Calculated properties

According to SevenNet-l3i5 (machine-learned potential), Mg2CaHgS4 [R3m] (remark: without LO-TO splitting) has a highest-frequency Γ mode without LO–TO splitting of 321 cm^-1. According to PBE, a two-dimensional (2D) nanosheet of BiI3 (bismuth triiodide) (remark: without LO-TO splitting) has a highest-frequency Γ mode without LO–TO splitting of 142 cm^-1. According to PBE, RbCd2AsSe [I-4m2, no. 119] (remark: without LO-TO splitting) has a highest-frequency Γ mode without LO–TO splitting of 184 cm^-1. According to PET-OMat-S (machine-learned potential), Na3As-type sodium antimonide (remark: without LO-TO splitting) has a highest-frequency Γ mode without LO–TO splitting of 190 cm^-1. According to PBEsol, TiO2 [Pca21] (on the lattice of HfO2) (remark: without LO-TO splitting) has a highest-frequency Γ mode without LO–TO splitting of 721 cm^-1. Experimentally, unstrained TiO2 (rutile, P42/mnm) has a highest zone-centre phonon of 826 cm⁻¹ (Raman). According to PBEsol, GeSi5 [P3m1, no. 156] (+2.25% biaxial strain parallel to (0001)) (remark: without LO-TO splitting) has a highest-frequency Γ mode without LO–TO splitting of 486 cm^-1. According to PBEsol+D3(BJ), trigonal tellurium [P3_121, no. 152] (remark: without LO-TO splitting) has a highest-frequency Γ mode without LO–TO splitting of 128 cm^-1. Experiment gives it a highest zone-centre phonon of 141 cm⁻¹ (Raman at room temperature). According to PBE, In2NAs [Pmn2_1, no. 31] (+3.6% biaxial strain parallel to (001)) (remark: without LO-TO splitting) has a highest-frequency Γ mode without LO–TO splitting of 447 cm^-1.